Simulation summary

Calculations on SnSi3Ge4 (space group Cm) (+0.8% biaxial strain in the (001) plane) with GFN1-xTB (tight binding) yield a cell volume per atom of 24.3 Å3/atom.
Calculations on MgZn2O3 (space group No. 8) with MACE-MPA-0 (machine-learned potential) yield a cell volume per atom of 12.3 Å3/atom.
Calculations on Sc3AlN4 (space group No. 65) (+1% axial strain in the [001] direction) with DFT (r2SCAN) yield a cell volume per atom of 10.7 Å3/atom.
With MACE-MPA-0+D3(BJ) (machine-learned potential), we obtain for HfZrGe2O8 (space group I-4) (+0.8% biaxial strain in the (001) plane) a cell volume per atom of 10.6 Å3/atom.
With r2SCAN+D3(BJ), we obtain for Al4Se3S (space group No. 156) a cell volume per atom of 24.1 Å3/atom.
With rSCAN, we obtain for wurtzite indium mononitride (space group No. 186) a cell volume per atom of 15.6 Å3/atom. In the lab, InN (P63mc) shows a volume of 15.39 Å³/atom (diffraction).
Calculations on Ba2HfMnO6 (space group No. 123) with PBE+U yield a cell volume per atom of 13.8 Å3/atom.
With PET-MAD-S 1.6 (machine-learned potential), we obtain for In5GaSb3As3 (space group Cm) a cell volume per atom of 30.5 Å3/atom.
With PET-MAD-S 1.6 (machine-learned potential), we obtain for Ba2ZrNbO6 (space group No. 123) a cell volume per atom of 14.3 Å3/atom.
Calculations on zirconium orthogermanate (space group No. 119) (at 2 GPa) with DFT (PBEsol) yield a cell volume per atom of 12.3 Å3/atom. As measured, ZrGeO4 (I41/a) at ambient pressure has a volume of 10.41 Å³/atom (diffraction).
With rev-vdW-DF2, we obtain for Ag3Zn (space group Pm-3m) a cell volume per atom of 16.8 Å3/atom.
With PBE+D3(BJ), we obtain for MoSTe (space group No. 160) (at 4 GPa) a cell volume per atom of 19.0 Å3/atom.